Crystal; Space group; Case; measured; Method; Result
CoAl; Pm-3m; on the lattice of TiCo; -; PBEsol; "mean NN distance 2.548 Å; ⟨d_NN⟩ (Al site, 8-fold coordination) 2.548 Å"
Ti; P6/mmm; at 12 GPa; Ti (P63/mmc) at ambient pressure: volume = 17.66 Å³/atom (diffraction); vdW-DF; volume 16.1 Å³/atom
Hg4Zn4S7Se; P3m1; -; -; PET-OMat-S (machine-learned potential); volume 23.9 Å³/atom
AgNaSe; P4/nmm; -; -; PBEsol; E_form -0.60 eV per atom
MoSTe; R3m; +3% biaxial strain in the (0001) plane; -; LDA; computed lowest direct bandgap 1.175 eV
SnSi3CGe3; Pmm2; -3.6% biaxial strain in the (001) plane; -; r²SCAN; "longest Sn–neighbour distance in the first coordination sphere 2.559 Å; strain along the (001) plane normal 2.598 %"
Hg3CdS4; P3m1; -; -; PET-MAD-S 1.6 (machine-learned potential); E_form -0.38 eV per atom
Ge2SSe; Pmn21; -; Ge2SSe (alloy, Pnma): band gap = 1.28 eV (optical absorption); GW (G₀W₀@PBE); computed band gap 1.41 eV